1. rhombohedral Al4C3: SevenNet-l3i5+D3(BJ) (machine-learned potential) volume 11.4 A^3/atom; vs experimental value: volume 11.42 Å³/atom (diffraction)
2. NpAsSe in #129: PET-OMat-S (machine-learned potential) volume 22.2 A^3/atom
3. PbSnMgTe3 in #44, +1% (100) biaxial strain: MACE-MPA-0 (machine-learned potential) volume 32.2 A^3/atom
4. Cu4Cd3SnBi4 in #215: DFT-PBEsol volume 22.5 A^3/atom
5. Ir2Sn in #62: DFT-PBEsol volume 15.9 A^3/atom
6. Hf2SnS5Se in P3m1, +3% biaxial strain in the (0001) plane: r2SCAN+D3(BJ) volume 23.9 A^3/atom
7. C26H16S2 in P21/c: rVV10 volume 10.1 A^3/atom; vs experimental value: volume 10.47 Å³/atom (296 K, diffraction)
8. GaBSbAs in Pmm2: DFT (r2SCAN) volume 20.6 A^3/atom
9. cytosine monohydrate (C4H7N3O2): HSE06+D3 volume 9.0 A^3/atom; vs experimental value: volume 8.76 Å³/atom (90 K, diffraction)
10. C14H4S12 in #2, at p = 6 GPa: CHGNet 0.3.0+D3(BJ) (machine-learned potential) volume 11.6 A^3/atom; vs experimental value: C14H4S12 (P-1) at ambient pressure: volume 15.67 Å³/atom (292 K, diffraction)
11. CuSnZn2O4 in #44: rev-vdW-DF2 volume 15.8 A^3/atom
12. Co3PdNi2 in #156: DFT-PBEsol volume 11.2 A^3/atom
13. Li2CdSnS4 in I-42m: DFT (LDA) volume 21.4 A^3/atom; vs experimental value: Li2CdSnS4 (Pmn21): volume 22.48 Å³/atom (296 K, diffraction)
14. VAsO5 in #129: rev-vdW-DF2 volume 12.6 A^3/atom; vs experimental value: VAsO5 (P21/c): volume 11.92 Å³/atom (298 K, diffraction)
15. Li2RhGa in F-43m, -2.4% biaxial strain in the (001) plane: hybrid DFT (HSE06) volume 13.0 A^3/atom; vs experimental value: unstrained Li2RhGa (F-43m): volume 13.72 Å³/atom (diffraction)
16. p-chloranil (C6Cl4O2), at p = 1.5 GPa: SevenNet-l3i5+D3(BJ) (machine-learned potential) volume 15.3 A^3/atom; vs experimental value: C6Cl4O2 (P21/c) at ambient pressure: volume 16.71 Å³/atom (123 K, diffraction)